{"formula": "Ba2ScTaO6 (barium scandium tantalum oxide)", "sg": "P4/mmm", "observed": "Ba2ScTaO6 (Fm-3m): band gap = 4.66 eV (powder, diffuse reflectance)", "xc": "HSE03", "calculated bandgap energy [eV]": 2.08}
{"formula": "ordered Hf0.25Zr0.75O2", "sg": "P1", "case": "+3% [001] uniaxial strain", "xc": "GW (G0W0@PBE)", "calculated bandgap energy [eV]": 5.31}
{"formula": "CsGeI2Br", "sg": "Fmmm", "xc": "SCAN", "calculated bandgap energy [eV]": 1.52}
{"formula": "ordered W0.25Mo0.75Te2", "sg": "Imm2", "case": "+3.6% [001] uniaxial strain", "xc": "GGA-PBE", "calculated bandgap energy [eV]": 0.74}
{"formula": "zinc-blende AlP", "sg": "F-43m", "observed": "band gap = 2.43 eV (zincblende, 300 K, indirect)", "xc": "LDA", "calculated bandgap energy [eV]": 1.43}
{"formula": "intermetallic Sr5Bi3", "sg": "P63/mcm", "xc": "revTPSS", "calculated bandgap energy [eV]": 0.00}
{"formula": "In3P2As", "sg": "P3m1", "case": "+1% isotropic strain within the (0001) plane", "xc": "LDA", "remark": "doubtful: the gap is so narrow that the bands may be crossed or inverted", "calculated bandgap energy [eV]": 0.11}
{"formula": "Fe2InP", "sg": "P21", "xc": "GGA-PBEsol", "calculated bandgap energy [eV]": 0.00}